Calculated properties

Calculations on monoclinic CrCl3 with PBE yield a computed band gap of 1.70 eV. When it is measured, the optical gap is 3.1 eV (monoclinic layered, optical transmission).

With MS2, we obtain for skutterudite CeRu4P12 a spin moment of Ce of 0.00 μB.

With PBE, we obtain for T′-Nd2CuO4 (I4/mmm, tetragonal) (remark: without LO-TO splitting) a highest zone-center phonon of 492 cm-1. When it is measured, the highest zone-centre phonon is 510 cm⁻¹ (single crystal, 300 K, infrared reflectance).

With AM05, we obtain for α-Al2O3 (R-3c) a longitudinal speed of sound of 10.6 km/s, a transverse speed of sound of 6.25 km/s and a Debye temperature of 1006 K. As measured, Al2O3 (R-3c) has a longitudinal speed of sound of 10.845 km/s (polycrystal, 298 K, sintered, ultrasonic interference), a transverse speed of sound of 6229 m/s (ceramic, spark plasma sintered, about 99% dense, pulse-echo ultrasound) and a Debye temperature of 1030 K (corundum, from elastic constants, from room-temperature mean sound velocity).

Calculations on beta-MnS with rVV10 (remark: without LO-TO splitting) yield a highest zone-center phonon of 288 cm-1. In the lab, MnS (rock salt, Fm-3m) shows a highest zone-centre phonon of 185 cm⁻¹ (infrared reflectance).

Calculations on Bi2I4O13 (P2_12_12_1, orthorhombic) with vdW-DF2 yield a computed least direct gap of 3.00 eV.

Calculations on chalcopyrite CuInTe2 with RPBE yield an elastic constant C33 of 52.4 GPa, an elastic constant C44 of 24.9 GPa and an elastic constant C66 of 25.4 GPa.

Calculations on zinc-blende AlAs (F-43m) with PET-MAD (a learned potential that was trained on r2SCAN), at its own relaxed structure and not DFT's yield a formation energy of -0.61 eV/atom. Measurements on it find a formation enthalpy of -116.3 kJ/mol (cubic, 298 K).

With PET-OMat (a learned potential that was trained on PBE), at its own relaxed structure and not DFT's, we obtain for LuNi (Pnma, orthorhombic) a volume of 18.6 Å³/atom.

Calculations on monoclinic GeP with AM05 (remark: it relaxed far from the starting structure) yield a lattice constant a of 21.821 Å, a lattice constant b of 3.609 Å, a lattice constant c of 11.629 Å and a cell angle β of 124.02 degrees. Experimentally, it has a = 15.195, b = 3.634, c = 9.194 Å (single crystal, single-crystal X-ray diffraction, on the paper's own axes).

Calculations on celestine (SrSO4) with B3LYP yield a computed band gap of 8.13 eV.

With PBE0, we obtain for CdGeP2 chalcopyrite (remark: of the electrons alone, at long wavelengths) a refractive index of 3.09 and a birefringence of 0.0116. Experimentally, it has a refractive index of 3.15 (chalcopyrite, at 10600 nm) and a size of the birefringence of 0.0135 (at 2100 nm, optically positive, prism).

Calculations on cubic Laves phase NbCo2 with LAK yield a magnetic moment of 1.53 μB/atom.

Calculations on rhombohedral BiI3 with optB88-vdW yield a formation energy of -0.46 eV/atom. As measured, BiI3 (R-3) has a formation enthalpy of -150.7 kJ/mol (298 K).

With PET-OMat (a learned potential that was trained on PBE), at its own relaxed structure and not DFT's, we obtain for cubic CeO2 a formation energy of -3.46 eV/atom. In experiments on it, the formation enthalpy is -1088.7 kJ/mol (cerianite, 298.15 K).

With r2SCAN0, we obtain for Cr2GaC (P6_3/mmc, hexagonal) a bulk modulus of 145 GPa. As measured, it has a bulk modulus of 188 GPa (powder, synchrotron XRD in a diamond anvil cell to 50 GPa).

With HSE06+D3, we obtain for BaY2ZnO5 (Pnma, orthorhombic) a lattice constant a of 12.194 Å, a lattice constant b of 5.646 Å and a lattice constant c of 6.994 Å. In experiments on it, a = 7.07, b = 12.337, c = 5.709 Å (orthorhombic green phase (BaY2CuO5 type), (Pbnm setting, x-ray powder Rietveld refinement, on the paper's own axes).

With HSEsol, we obtain for barite (BaSO4) a computed band gap of 8.19 eV.

With vdW-DF-cx, we obtain for Li2Pd3B (P4_332, cubic) a longitudinal speed of sound of 4.82 km/s, a transverse speed of sound of 2.13 km/s and a Debye temperature of 301 K. Experimentally, it has a Debye temperature of 221 K (polycrystal, calorimetric, normal state in 7 T, relaxation calorimetry).

With r2SCAN, we obtain for Ir2S3 (Pbcn) a volume of 15.8 Å³/atom.

Calculations on Tl2Hg3S4 (C2/c, monoclinic) with MS2 yield a computed band gap of 1.86 eV. Experiment gives it an optical gap of 2.05 eV (at an unstated temperature).

Calculations on AuCu3-type UAl3 with vdW-DF-cx yield a lattice constant a of 4.246 Å. In experiments on it, a = 4.253 Å (diffraction).

Calculations on PbO (P4/nmm, tetragonal) with LDA yield a static dielectric constant of 16.1. In experiments on it, the static permittivity is 25.9 (tetragonal, 298 K).

With DD-r2SCANH, we obtain for cubic Dy2O3 (r²SCAN-relaxed geometry) (remark: 4f levels left out) a computed least direct gap of 6.64 eV. Experiment gives it a band gap of 4.9 eV (optical edge).